PBE gives MnGa4 in Im-3m a unit-cell edge length a of 5.602 Å, a ρ of 6.306 g/cm³ and a ⟨dNN⟩ of 2.426 Å. Experiment gives it a = 5.596 Å (cubic PtHg4 type, 300 K, powder X-ray diffraction). PBEsol predicts that GaBP2 in P-4m2 (pressure: 20 GPa) has a unit-cell edge length a of 3.309 Å, a lattice parameter c of 4.952 Å, a ρ of 4.363 g/cm³, a ⟨dNN⟩ of 2.009 Å, a shortest center-to-vertex distance in the Ga coordination polyhedron of 2.203 Å and a largest Ga–ligand distance in the first coordination shell of 2.203 Å. PBEsol gives HfSnO4 in Cmmm (+1.6% biaxial strain in the (001) plane) a unit-cell edge length a of 6.882 Å, a cell length b of 6.934 Å, a lattice parameter c of 3.163 Å, a ρ of 7.946 g/cm³, a ⟨dNN⟩ of 2.077 Å and a shortest center-to-vertex distance in the Sn coordination polyhedron of 2.084 Å. LDA gives titanium monosilicide in Cmmm (biaxial ε∥ = +3%, (001) plane) a unit-cell edge length a of 3.695 Å, a cell length b of 4.210 Å, a lattice parameter c of 3.672 Å, a ρ of 4.417 g/cm³, a ⟨dNN⟩ of 2.604 Å and a shortest center-to-vertex distance in the Si coordination polyhedron of 2.604 Å. As measured, unstrained TiSi (Pnma) has a density of 4.21 g/cm³ (X-ray).